Calculated properties

In experiments on HgIn2Te4 (I-42m), the static permittivity is 11.06 (defect stannite, single crystal, in the basal plane, 300 K, infrared reflectivity). At the r2SCAN+D4 level, defect stannite HgIn₂Te₄ shows a static dielectric constant κ of 14.
As measured, PbCuAsS3 (Pmn21) has a static permittivity of 40 (seligmannite, 295 K, at 2 GHz). At the HSE06+D3 level, PbCuAsS₃ (Pmn2₁, No. 31) shows a static dielectric constant κ of 20.
Experiment gives B4C (rhombohedral, R-3m) a static permittivity of 10. At the BLYP level, B₄C (Cm, No. 8) shows a static dielectric constant κ of 8.
At the HSE06 level, Sr2CuO2Br2 (I4/mmm) shows a static dielectric constant κ of 8.
When PbO (P4/nmm) is measured, the static permittivity is 25.9 (tetragonal). At the r2SCANh level, PbO (P4/nmm, No. 129) shows a static dielectric constant κ of 14.
Experimentally, BaSe (Fm-3m) has a static permittivity of 10.7. At the PBE+D3 level, rock-salt BaSe (Fm-3m) shows a static dielectric constant κ of 13.
Measurements on Li3BO3 (P21/c) find a static permittivity of 5 (ceramic, approximate value, microwave frequency). According to revPBE, α-Li₃BO₃ has a static dielectric constant κ of 8.
Measurements on AgGaS2 (I-42d) find a static permittivity of 8.41 (average over crystal directions). According to HSE06+D3, chalcopyrite AgGaS2 (I-42d) has a static dielectric constant κ of 8.